DFT results

r2SCAN+rVV10 gives CaIn$_{2}$Te$_{4}$ (I$\bar{4}$) a magnetization M of 0.00 Bohr magnetons per atom.
r2SCAN+U predicts that K$_{2}$HgMnCl$_{6}$ (I4/m) has a max. atomic moment of 4.47 Bohr magnetons, a magnetization of 0.00 T and a lowest energy among non-FM spin configurations, referenced to FM of -13.8 meV per magnetic atom.
DFT (PBE) gives Cu$_{2}$OCl$_{2}$ (I4$_{1}$/amd) a max. atomic moment of 0.44 Bohr magnetons, a magnetization of 0.00 T, a magnitude of the spin polarization at the Fermi level of 0.0 % and a lowest energy among non-FM spin configurations, referenced to FM of -33 meV per magnetic atom. Experimentally, Cu2OCl2 (Fddd) has an ordered moment of 0.64 μB (for Cu, powder neutron diffraction).
r2SCAN meta-GGA gives R8 Si (R-3) a volumetric mass density of 2.57 g cm⁻³, an energy above the convex hull of competing phases of 196 meV/atom and an E$_{coh}$ of 4.47 eV per atom. Measurements on Si (diamond type, Fd-3m) find a density of 2.33 g/cm³. Measurements on Si (diamond, Fd-3m) find a cohesive energy of 4.66 eV per atom (0 K).
r2SCAN meta-GGA predicts that NiPd$_{2}$Be$_{2}$ (I4/mmm) has a bulk elastic modulus of 187 GPa.
r2SCAN meta-GGA predicts that WRh$_{6}$Pt$_{2}$Zn (P2/m) has an average volume per atom of 14.2 Å3/atom.
r2SCAN meta-GGA predicts that SrLu$_{2}$ZnO$_{5}$ (Cmcm) has a ΔH$_{f}$ of -3.13 eV per atom.
r2SCAN meta-GGA gives LaNiPt$_{4}$ (P6/mmm) an average volume per atom of 17.8 Å3/atom.
r2SCAN+D4 predicts that LaAcMo2N6 (Cm) has a ΔH$_{f}$ of -1.15 eV per atom.
r2SCAN+rVV10 predicts that K$_{6}$LaSb$_{3}$ (Cmc2$_{1}$) has an average volume per atom of 41.3 Å3/atom.
r2SCAN meta-GGA gives TaNiB (Cmcm) an average volume per atom of 11.0 Å3/atom.
r2SCAN+rVV10 predicts that KTiO$_{2}$F (P4/mmm) has a volumetric mass density of 3.80 g cm⁻³, an energy above the convex hull of competing phases of 94 meV/atom and an E$_{coh}$ of 5.62 eV per atom. In the lab, KTiO2F (cubic perovskite, Pm-3m) shows a density of 3.68 g/cm³ (X-ray density).
DD-r2SCANH gives dipotassium acetylide (I4$_{1}$/acd) an energy by which the lowest direct gap exceeds the band gap with the DD-r2SCANH functional of 0.03 eV.
r2SCAN meta-GGA gives LaTiNbO6 (P312) a ΔH$_{f}$ of -3.37 eV per atom.
r2SCAN+rVV10 gives BeTi2N3 (R3m) an average volume per atom of 9.0 Å3/atom.
r2SCAN meta-GGA predicts that MgBe$_{4}$CN$_{2}$ (R$\bar{3}$m) has an average volume per atom of 7.3 Å3/atom.
HSE06 hybrid DFT gives KCaAs (F$\bar{4}$3m) a calculated band gap E$_{g}$ of 2.78 eV.
r2SCAN+rVV10 predicts that K$_{2}$NbBr$_{4}$F$_{2}$ (C2/m) has a max. atomic moment of 0.41 Bohr magnetons, a magnetization of 0.00 T and a lowest energy among non-FM spin configurations, referenced to FM of -6 meV per magnetic atom.
HSE06 hybrid DFT predicts that Tl3ScF6 (Cc) has a calculated smallest valence-to-conduction band separation at the same k-point of 4.74 eV.
r2SCAN+rVV10 gives Fe$_{3}$OCl$_{5}$ (Cm) a volumetric mass density of 3.36 g cm⁻³, an energy above the convex hull of competing phases of 55 meV/atom, an E$_{coh}$ of 3.89 eV per atom and an electronic density of states at the Fermi level N(E$_{F}$) of 1.56 per eV per atom.
r2SCAN+rVV10 gives ordered Cs$_{0.5}$Rb$_{0.5}$PdF$_{3}$ (Fm$\bar{3}$m) a magnetization M of 0.00 Bohr magnetons per atom.
r2SCAN+rVV10 predicts that rubidium hexafluorozirconate (P$\bar{3}$m1) has an average volume per atom of 16.6 Å3/atom. In the lab, Rb2ZrF6 (P-3m1) shows a volume of 17.60 Å³/atom (diffraction).
r2SCAN+rVV10 gives α-zinc(II) chloride a volumetric mass density of 3.14 g cm⁻³ and an E$_{coh}$ of 2.86 eV per atom. Experimentally, it has a density of 2.91 g/cm³ (α). Experimentally, ZnCl2 (phase not stated) has a cohesive energy of 789.14 kJ/mol, or 2.7263 eV per atom (standard enthalpy of atomisation at 298 K).
r2SCAN meta-GGA predicts that Sc$_{2}$Hf$_{5}$O$_{13}$ (P1) has a ΔH$_{f}$ of -3.77 eV per atom.